Simulation summary

HSE06 predicts that PbCo(PO4)2 in C2/m has a calculated lowest direct bandgap of 1.93 eV and a calculated band gap with SOC of 1.92 eV.
r2SCAN predicts that tetragonal Ge1 Sc2 in P4/nmm, No. 129 has a Curie-Weiss temperature θCW of 12 K.
r2SCAN+SOC gives orthorhombic Ni5 Pt6 Ti1 in Cmmm, No. 65 a magnetic anisotropy energy density of 2.69 MJ/m³, an anisotropy energy E_ani of 0.54 meV per magnetic atom, a magnetocrystalline anisotropy field μ₀H_A of 18 T, a magnetic hardness parameter κ of 4.90 and a theoretical limit of the magnetic energy product (BH)_max of 28 kJ/m³.
r2SCAN+U gives tetragonal Gd2 Mo2 O7 in I4_1/a, No. 88 a Curie temp. of 146 K. Experimentally, Gd2 Mo2 O7 (pyrochlore, Fd-3m) has a Curie temperature of 78 K.
r2SCAN+SOC gives electrons in Sb2Te5 in C2/m (remark: The undoped crystal's own electrons and holes change the coefficient by 10 μV/K or more up to 10¹⁹ per cm³ at 600 K and up to 10¹⁹ at 900 K, and the second set's often at heavier doping and lower temperature too. Those values hang on the gap, and on giving electrons and holes the same relaxation time. r2SCAN usually makes a gap too narrow. HSE06 gives these bands a gap of 0.49 eV) a S (300 K, doping 1e+21 cm⁻³) of -36 μV/K.
HSE06+SOC predicts that hole transport in trigonal lithium strontium orthosilicate in P3_121, No. 152 (remark: The holes are so heavy that they may hop rather than move in bands, which the calculation assumes) has a S (600 K, doping 1e+18 cm⁻³) of 829 μV/K, a S (600 K, doping 1e+19 cm⁻³) of 631 μV/K, a S (600 K, doping 1e+20 cm⁻³) of 433 μV/K and a S (600 K, doping 1e+21 cm⁻³) of 240 μV/K.
r2SCAN gives recoil-free γ-ray resonance absorption by gold-197 in tetragonal Al4 Au1 La2 Pd3 in P-4m2, No. 115 an Au quadrupole splitting of 0.15 mm/s.
r2SCAN with HSE06 band edges predicts that a F-for-O substitution in monoclinic Cu1 Nb3 O8 in P2_1/c, No. 14 (4e site, x = 0.15, y = 0.07, z = 0.45, in the growth limit that most favours the defect) (remark: further charges may be stable) has an E_form at the VBM (q = +1) of 0.20 eV.
r2SCAN+U predicts that orthorhombic Co1 Ir2 O8 Ru1 in Cmmm, No. 65 has a Ru quadrupolar asymmetry parameter ηQ of 0.33.
GW (G0W0@r2SCAN) gives H-type La2Si2O7 in P-1 a calculated lowest direct bandgap of 7.76 eV, a calculated band gap with SOC of 7.70 eV and a calculated spin-orbit-corrected direct band-gap energy of 7.73 eV.
GW (G0W0@r2SCAN) predicts that sulvanite copper niobium selenide in P-43m, No. 215 has a calculated lowest direct bandgap of 2.77 eV, a calculated band gap with SOC of 2.31 eV and a calculated spin-orbit-corrected direct band-gap energy of 2.74 eV. When it is measured, the smallest direct gap is 2.45 eV (powder, optical absorption) and the band gap is 2.14 eV (powder, optical absorption).
r2SCAN+SOC predicts that Fe2RuIr9 in P4/mmm has a magnetic anisotropy energy density of 0.21 MJ/m³ and an anisotropy energy E_ani of 0.11 meV per magnetic atom.
r2SCAN+rVV10 gives orthorhombic Ba1 Pt1 Sr3 in Cmc2_1, No. 36 a main component Vzz of the EFG tensor at Pt of 11.0 ×10²¹ V/m² and a Pt quadrupolar asymmetry parameter ηQ of 0.26.
r2SCAN with HSE06 band edges gives La on Ba's site in BaBi2O6 in P-31m (in equilibrium with the phases into which the crystal would decompose) (remark: further charges may be stable) an E_form (EF at midgap) of -0.06 eV.
r2SCAN predicts that orthorhombic Ir2 La4 Sb1 in Cmcm, No. 63 has a ρλ product along the least favorable axis of 82.0 ×10⁻¹⁶ Ω m².
r2SCAN predicts that monoclinic O6 Rh1 Sr2 Zn1 in P2_1/c, No. 14 (T/K = 300) has a frequency at 50% cumulative lattice thermal conductivity for 100 nm grains of 79 cm⁻¹ and a frequency at 90% cumulative lattice thermal conductivity for 100 nm grains of 505 cm⁻¹.
r2SCAN predicts that recoil-free γ-ray resonance absorption by gold-197 in orthorhombic Au1 Cu1 Pd1 in Cmcm, No. 63 has an Au quadrupole splitting of -0.29 mm/s, a main component Vzz of the EFG tensor at Au of -2.68 ×10²¹ V/m² and an Au quadrupolar asymmetry parameter ηQ of 0.32.
r2SCAN+U predicts that Ni2P5O16 in P2/c has a C46 of 7.3 GPa.
GW (G0W0@r2SCAN) gives monoclinic cobalt diphosphide in P2_1/c, No. 14 a calculated Eg of 0.8 eV. Measurements on CoP2 (P21/c) find a band gap of 0.34 eV (powder, temperature dependence of resistivity).
HSE06+SOC gives tetragonal As1 Cu3 O4 in I-42m, No. 121 an intrinsic S at 300 K of -545 μV/K, an intrinsic S at 600 K of -281 μV/K and an intrinsic S at 900 K of -202 μV/K.
r2SCAN gives the 197Au Mössbauer spectrum of BaAgAu2Ga2 in P-3m1 an Au quadrupole splitting of 0.82 mm/s, a main component Vzz of the EFG tensor at Au of 7.77 ×10²¹ V/m² and an Au quadrupolar asymmetry parameter ηQ of 0.00.
r2SCAN+U predicts that monoclinic Bi6 Co1 O16 S2 in C2, No. 5 has a u_rms(Bi) along a at 298 K of 0.094 angstrom, a b-axis RMS displacement of Bi at 298 K of 0.090 angstrom, a 298 K rms displacement ⟨u_c²⟩^(1/2) of bismuth atoms of 0.093 angstrom, a u_rms(Co) along a at 298 K of 0.089 angstrom, a b-axis RMS displacement of Co at 298 K of 0.136 angstrom and a 298 K rms displacement ⟨u_c²⟩^(1/2) of cobalt atoms of 0.089 angstrom.
r2SCAN with HSE06 band edges predicts that a Ho-for-La substitution in hexagonal Co1 La3 O6 S3 W1 in P6_3/m, No. 176 (in the growth environment that most promotes this defect) has an E_form at the VBM (q = 0) of 0.68 eV.
r2SCAN gives orthorhombic Al1 Ir1 La1 in Pbcm, No. 57 an Ir quadrupolar coupling magnitude of 529 MHz and a highest nuclear quadrupole resonance frequency of iridium of 277 MHz.
r2SCAN gives Ca2PtSi2 in P4/mbm a main component Vzz of the EFG tensor at Pt of 16.2 ×10²¹ V/m² and a Pt quadrupolar asymmetry parameter ηQ of 0.00.
r2SCAN gives tetragonal Au3 Pt1 Sr2 Zn4 in P-4m2, No. 115 a main component Vzz of the EFG tensor at Pt of 13.0 ×10²¹ V/m² and a Pt quadrupolar asymmetry parameter ηQ of 0.00.
r2SCAN+SOC gives perovskite BaZrS3 in Pnma (remark: The undoped crystal's own electrons and holes change the coefficient by 10 μV/K or more up to 10¹⁸ per cm³ at 900 K, and the second set's often at heavier doping and lower temperature too. Those values hang on the gap, and on giving electrons and holes the same relaxation time. r2SCAN usually makes a gap too narrow. HSE06 gives these bands a gap of 1.75 eV) a Seebeck tensor component Saa at 600 K without doping of -782 μV/K, an intrinsic Sbb(600 K) of -862 μV/K and an intrinsic Scc(600 K) of -765 μV/K.
HSE06+SOC predicts that holes in Ba4InSbO8 in Cmmm has a S (600 K, doping 1e+18 cm⁻³) of 741 μV/K, a S (600 K, doping 1e+19 cm⁻³) of 543 μV/K, a S (600 K, doping 1e+20 cm⁻³) of 346 μV/K and a S (600 K, doping 1e+21 cm⁻³) of 164 μV/K.
r2SCAN predicts that orthorhombic Mg5 Pt1 in Pmma, No. 51 has a main component Vzz of the EFG tensor at Pt of 12.0 ×10²¹ V/m² and a Pt quadrupolar asymmetry parameter ηQ of 0.14.
HSE06+SOC predicts that BeP2 in P41212 has an intrinsic carrier concentration at 900 K of 4.3e+14 cm^-3.
r2SCAN with HSE06 band edges predicts that interstitial N in Sr2TaN3 in C2/c (in the growth that favours it most) has an E_form at the VBM (q = +3) of 0.37 eV and an E_form at the VBM (q = +2) of 0.62 eV.
r2SCAN+U predicts that cubic B6 Co4 O13 in I-43m, No. 217 (T/K = 600) has a frequency below which phonons contribute 50% of κL of 78 cm⁻¹ and a frequency below which phonons contribute 90% of κL of 274 cm⁻¹.